Calculated properties

rev-vdW-DF2 predicts that the PtCl(CO)* → PtCl* + CO* step on the Si-terminated PtSi(011) surface, indexed with b < a < c (remark: this method missed its lab check) has a forward activation barrier from the adsorbed reactant of 1.34 eV.
HSE06 on r2SCAN+rVV10 geometries predicts that antipolar orthorhombic (Pbca) Hf0.5Zr0.5O2 with Gd on 12.5% of the cation sites, Ti on 6.25% of the cation sites and compensating vacancies on 3.12% of the O sites (stress-free, one quasi-random Hf13Zr13Gd4Ti2O62 cell) (remark: not checked against measurements; the polar phase is strongly distorted) has a total energy relative to the ferroelectric orthorhombic phase (Pca21) of -2.0 meV per formula unit.
PBE0-D3(BJ) on r2SCAN+rVV10 geometries gives the reaction Si-H + H2S → Si-SH + H2 of one molecule with one Si-H bond in amorphous hydrogenated silicon carbonitride (a-SiCN:H) containing 39 at.% hydrogen (Si36N22C28H54 model) (one representative site: d(Si–H) = 1.5 Å, attacked Si neighbors 1 H + 1 N + 2 C, leaving H neighbors 1 Si) (remark: barely checked against measurements; the glass is a bond-switching model; probably about 0.2 eV too low, to judge by coupled cluster on molecules) an energy of the transition state with respect to the separated reactants (free molecule and glass) of 1.70 eV and an activation energy E_a from the lowest-energy pre-reaction state at the bond of 2.21 eV.
r2SCAN meta-GGA predicts that the point defect Bi_Ga in beta-gallium oxide (space group No. 12) (Wyckoff position 4i, 6-fold coordinated by O, average bond length 2.00 Å) has a number of unpaired spins in charge state +2 of 0.0, a number of unpaired spins in charge state +1 of 1, a number of unpaired spins in charge state 0 of 0.0 and a Bi local moment for q = +1 (PAW sphere) of 0.15 Bohr magnetons.
rev-vdW-DF2 gives tolbachite (copper(II) chloride) (remark: open d shells are described poorly without a U) a V/N of 22.0 A^3/atom. Experimentally, it has a volume of 21.92 Å³/atom (diffraction).
r2SCAN on PBEsol geometries gives the amorphous phase of Ir80B20 (from a melt-quench simulation) (remark: a learned potential made the glass) a density of states at the Fermi energy N(E_F) of 0.82 states/(eV atom).
transition-state theory on rev-vdW-DF2//r2SCAN+rVV10 predicts that MoCl5 adsorbed on a full inhibitor layer of 3-hexyne (bound by hexyne → C6H9* + ½ H2; 3.3 per nm²) on Mo (110), bare (1.54 nm² periodic slab model) (remark: not checked against measurements; each molecule is taken to wait as the bound ion; the adsorbed precursor is ionized, so this holds only at about one per cell; with estimated vibrations) has an Arrhenius activation energy of molecular desorption at 400 °C of 1.15 eV, a log10 of the molecular desorption rate constant in s⁻¹ at 250 °C of 5.8, a log10 of the molecular desorption rate constant in s⁻¹ at 400 °C of 8.3 and a log10 of the molecular desorption rate constant in s⁻¹ at 550 °C of 9.8.
HSE06 hybrid DFT predicts that substitutional Si at the C site near the interface between SiO2 and the polar faces of 4H-SiC (6.4 Å beneath the SiO2-covered (0001) Si face of 4H-SiC, interface 1, site coordinated to 4 Si) (remark: one site in one model; this method missed its lab check) has a Fermi level above the 4H-SiC VBM at which charge states +1 and 0 have equal formation energy of 0.31 eV, an E_C − ε(+1/0) of 4H-SiC of 2.83 eV, a thermodynamic charge-state transition energy (+1/0) measured from the valence band top of amorphous SiO2 of 2.39 eV and an energy from the +1/0 transition level up to the amorphous SiO2 CBM of 5.09 eV.
r2SCAN meta-GGA gives one extra H2O molecule (intact or dissociated into two OH groups) in low-density a-InGaZnO4 (4.75 g/cm³) (charge 0, as two hydroxyls, with O bonded to Zn at 2.00 Å, In at 2.30 Å, In at 2.51 Å, and O bonded to Zn at 2.01 Å, In at 2.19 Å) (remark: a learned potential made the glass) a highest harmonic LVM wavenumber of the defect in a rigid host of 3835 cm-1 and a mean q_Bader of that O of -1.25 e.
ωB97M-V//PBE0-D3(BJ) predicts that the gas-phase reaction Al(CH2CHCH2)(C2H5)2 → Al(C2H5)2 + CH2CHCH2 (remark: not checked against measurements) has a reaction enthalpy Δ_rH at T = 298 K of 300.2 kJ/mol.
r2SCAN meta-GGA gives an O atom (bonded to 4 In; 3.59 Å from the defect) at an O vacancy holding one H (charge -1; as H on metal; the missing O was bonded to 4 In; nearest metals In at 2.2 Å, In at 2.2 Å, In at 2.2 Å, In at 2.3 Å and In at 3.6 Å) in a-InGaZnO (In:Ga:Zn = 10:1:1) (remark: not checked against measurements; a learned potential made the glass; it may ionize in a larger cell; metals trap two of the electrons, and in HSE06 such forms are almost never as stable as charge +1; without the cell's charged background, about 0.2 eV higher per unit of positive charge; with the core hole its sign may differ) an O 1s BE shift (initial state only) vs. mean O BE of the defect-free film of 0.09 eV and a defect-induced initial-state shift in the O 1s binding energy of the same atom of 0.05 eV.
r2SCAN ΔSCF on r2SCAN+rVV10 geometries predicts that a C atom (in a molecule with no bond to the surface; bonded to 3 H and C) of intact adsorbed BuPO3H2 on a-SiO2 (4.1 Si-CH3/nm²) (0.69 nm⁻² coverage) (remark: not checked against measurements; one small patch, and a learned potential made the glass) has a core-level C 1s binding-energy shift (relative to C bonded to 3 H and C in gaseous BuPO3H2) of -1.02 eV, an initial-state part of the C 1s shift (relative to C bonded to 3 H and C in gaseous BuPO3H2) of -0.36 eV and a final-state (screening) part of the C 1s shift (relative to C bonded to 3 H and C in gaseous BuPO3H2) of -0.66 eV.
LAK + Landauer transport gives Cu at the Σ5 (210)[001] symmetric tilt grain boundary in fcc Al (interstitial, 1.12 solute atoms per nm²) (remark: the same calculation in r2SCAN missed its lab check on pure metals' clean boundaries; may not be converged) a change in specific resistance relative to the clean grain boundary of -0.005 fΩ m², an AR of 0.444 fΩ m², a mean probability of electron backscattering at the interface of 38.1 % and a G/A (Landauer) of 0.8569 ×10¹⁵ S/m².
r2SCAN+rVV10 predicts that an inhibitor layer of bis(dimethylamino)dimethylsilane (bound by SiMe2(NMe2)2 + 2 H* → SiC4H13N* + C2H7N) on amorphous WO3 with 4.1 OH/nm² (model of the native oxide on W) (grafting density 0.7 molecules/nm², 1.46 nm² simulation cell) (remark: one patch of a glass that a learned potential made; the first product reacted further) has a HOMO level of the slab relative to vacuum of -6.81 eV and a LUMO energy of the slab relative to the vacuum level of -4.10 eV.
RPBE//rev-vdW-DF2 predicts that the reaction Mo(CH3C(CH2)(CH3)N)((CH3)3CN)(N(CH3)2)2* → Mo((CH3)3CN)(N(CH3)2)2* + CH3C(CH2)(CH3)N* on Si-terminated hexagonal MoSi2(10-11) (remark: this method puts whole depositions too far uphill) has a reaction energy E_rxn, non-interacting separate adsorbates of -1.20 eV.
ωB97M-V//ωB97X-D3(BJ) gives the gas-phase reaction e + TaCl2(NH2) → NH2⁺ + TaCl2 + 2e (remark: not checked against measurements; a ground state's spin is unsure; spin-contaminated) an E_th (thermochemical, 0 K) of 15.67 eV.
PBE0-D3(BJ)//ωB97X-D3(BJ) gives the process AsS(g) + e⁻ → As(g) + S⁺(g) + 2e⁻ (remark: not checked against measurements) an E_th (thermochemical, 0 K) of 14.40 eV.
B3LYP-D4/C-PCM gives the first transition state in the aqueous cleavage of the Si-O bond of Si(OH)3-OSn(OH)3 (a cluster model of a silicate of Sn) by HF (3 further explicit waters, etchant at 1 mol/L, associative path; at this point: Si-F forms) a Si–O(leaving group) distance of 1.688 Å, a magnitude of the imaginary wavenumber of 214 cm-1, a length of the partially formed Si-F bond of 2.254 Å and an angle θ between the incipient bond and the bond to the leaving group (LG) of 81 degrees.
ωB97M-V//ωB97X-D3(BJ) gives the gas-phase ion-pair formation e⁻ + InMe2(dmae) → InMe(dmae)⁺ + CH3⁻ + e⁻ (dmae: 2-dimethylaminoethoxo) (remark: not checked against measurements) an E_th (thermochemical, 0 K) of 8.22 eV.
HSE06 hybrid DFT gives the point defect Ag_i in CuAu-I GaAlAs2 (atomically ordered alloy) (remark: the guest may have taken a host atom's site) a nearest-neighbour distance d_NN of Ag (neighbour: As), charge -1 of 2.43 Å.
B2GP-PLYP-D3(BJ)//ωB97X-D3(BJ) predicts that the fragmentation of gaseous Ge(SiH3)4 into Ge(SiH3)3 and SiH3⁻ upon electron capture (remark: not checked against measurements) has an E_th (thermochemical, 0 K) of 1.76 eV.
ωB97X-D3(BJ) predicts that gaseous Mo(NtBu)2⁺ (doublet, cation of: bis(tert-butylimido)molybdenum) has a q_Hirshfeld(Mo) of 0.92 e, a Hirshfeld charge on each tert-butylimido ligand of 0.04 e, a Hirshfeld spin density on Mo of 1.11 and a Hirshfeld spin population on each tert-butylimido ligand of -0.06.
rev-vdW-DF2 predicts that CHCCC surface species on an Al3Ta(110) slab with aluminum termination has a minimum bond length from adsorbed-species carbon to surface aluminum of 1.94 Å, a minimum bond length from adsorbed-species carbon to surface tantalum of 2.30 Å, a longest intra-adsorbate C-C bond length of 1.44 Å and a d(C–H) in the adsorbate of 1.10 Å.
r2SCAN meta-GGA gives W-site Si at the symmetric tilt grain boundary with (114) boundary plane and [1-10] tilt axis in C11b WSi2 (substituting on the most open W site, one antisite atom per 0.82 nm²) (remark: not checked against measurements) a segregation energy relative to a substitutional site in bulk WSi2 (negative = favorable segregation) of -2.15 eV.
DD-PBE0 on HSE06 geometries predicts that the point defect Mg_Si in diamond cubic silicon (space group No. 227) (charge -1, spin 1/2, about C3v symmetry, nucleus: Si with 4 Si at 2.35 to 2.36 Å, 5.77 Å from the atom with the most spin, mean of 3 alike) (remark: the isotropic part lacks core polarization) has an isotropic hyperfine constant a(²⁹Si) of -8.47 MHz and an anisotropic HF interaction constant b for ²⁹Si (defined by A∥ = a + 2b) of -2.09 MHz.
transition-state theory on HSE06-D3(BJ)//r2SCAN+rVV10 gives the reaction O-H* + Hf(NMe2)4 → O-Hf(NMe2)3* + HNMe2 (Hf(NMe2)4 = tetrakis(dimethylamido)hafnium) at a full inhibitor layer of butylphosphonic acid (bound by BuPO3H2 + OH* → PC4H10O3* + H2O; 4.7 per nm²), less one molecule per cell, on a-Ta2O5 with a surface OH coverage of 4.7 per nm² (1.27 nm² periodic slab, gas held at 10 Pa) (remark: not checked against measurements; a lower path may exist; from a constrained structure, not a true saddle; one patch of a glass that a learned potential made; the final products' energy is unknown; the reference layer relaxed to a lower form; the slab has a lower form; with estimated vibrations) a log10 of the net turnover frequency in s⁻¹ at 150 °C, neglecting competing reactions of -53.7, a log10 of the net turnover frequency in s⁻¹ at 250 °C, neglecting competing reactions of -44.3 and a log10 of the net turnover frequency in s⁻¹ at 350 °C, neglecting competing reactions of -37.9.
CCSD(T)//ωB97X-D3(BJ) predicts that the gas-phase dissociation InHMe → InMe + H (remark: not checked against measurements) has a dissociation energy at 0 K of 1.32 eV.
r2SCAN-D4//ωB97X-D3(BJ) gives gaseous nPrNH2 (name: propylamine) (remark: this method's mean absolute error is over its lab check's limit) an ionisation energy (vertical) of 9.02 eV.
r2SCAN+rVV10 gives HfCl4 adsorbed on a full inhibitor layer of butanethiol (bound by BuSH → C4H9S* + ½ H2; 6.1 per nm²) on Cu (111), bare (1.48 nm² periodic slab model) (remark: not checked against measurements) an energy change on adsorption of the intact molecule (negative if bound) of -0.30 eV.
RPBE ΔSCF on r2SCAN+rVV10 geometries predicts that a C atom (bonded to 2 C, and to 2 Ru of the surface; one of 2 alike) of intact adsorbed 3-hexyne on Ru(0001), with a quarter layer of O in hcp hollows (2×2) (coverage 0.99 per nm²) (remark: its lab check passed, but had no case like this) has a C 1s binding energy (referenced to the Fermi level, calibrated to one measured line) of 283.61 eV.
LAK + Boltzmann transport with a constant mean free path gives intermetallic Hf4Al3 (space group No. 191) (r²SCAN geometry) (remark: not checked against measurements) an orbital magnetoresistance with the field perpendicular to the current (three-axis average, field × mean free path = 100 T nm) of 2.0 %, an orbital magnetoresistance with the field perpendicular to the current (three-axis average, field × mean free path = 1000 T nm) of 41 %, an orbital LMR at B × MFP = 100 T nm (mean of three axes) of 0.72 % and an orbital LMR at B × MFP = 1000 T nm (mean of three axes) of 21 %.
CCSD(T)//ωB97X-D3(BJ) gives gaseous OtBu (name: tert-butoxyl radical) (remark: not checked against measurements) an ionisation energy (vertical) of 9.89 eV, an adiabatic ionization potential with rearrangement of the cation of 5.92 eV, a vertical first electron affinity of 1.65 eV and a vertical detachment energy of the anion of 2.03 eV.